First-principles data

Q: What does r²SCAN give for Ta5VCoSb (space group Pmm2, #25)?
A: The isotropic aggregate VP is 4.620 km s⁻¹, the isotropic aggregate VS is 2.387 km s⁻¹ and the Debye temperature from elastic constants is 310.1 K.

Task: estimate the mBJ result for Ge2SeTe (space group Cm, #8) (remark: doubtful).
Answer: orientationally averaged effective hole mass (harmonic average) 0.217 mₑ

Q: What does HSE06 give for Cr3W6Mo2 (space group C2/m, #12)?
A: The formation energy is 0.37 eV per atom.

In the lab, TaCo2Al (Fm-3m) shows an ordered moment of 0.75 μB (for Co).
Task: estimate the PBEsol+SOC result for TaCo2Al (space group Fm-3m, #225).
Answer: density of states within about 0.2 eV of the Fermi energy 0.476 states/eV per atom, max. atomic spin moment ms 0.962 μB and maximum on-site orbital magnetic moment (absolute value) 0.054 μB

Task: estimate the rMS-RPBEl result for Y6In3O2 (space group I4/mmm).
Answer: density of states within about 0.4 eV of the Fermi energy 0.524 states/eV per atom

Task: estimate the r²SCAN result for CuMoSe4 (space group P-1, #2) (ordered P-1 structure with 67% unlike-atom pairs) (remark: doubtful: a label or description may not fit the structure that was computed).
Answer: V/N 20.0 Å³ per atom

Task: estimate the MACE-MPA-0 (machine-learned potential) result for CaPbTeO6 (space group P312, #149).
Answer: Hill shear modulus 41.29 GPa, Young's modulus (Voigt–Reuss–Hill average) 106.8 GPa, single-crystal elastic constant C11 201.1 GPa, single-crystal elastic constant C12 106.9 GPa, single-crystal elastic constant C13 40.90 GPa and single-crystal elastic constant C33 90.20 GPa

Task: estimate the optB88-vdW result for cubic SrTiO3 (space group Pm-3m, #221) (-1.2% (111) biaxial strain).
Answer: strain energy 4.176 meV/atom and direction-averaged in-plane stress σip (positive for tension) -4.648 GPa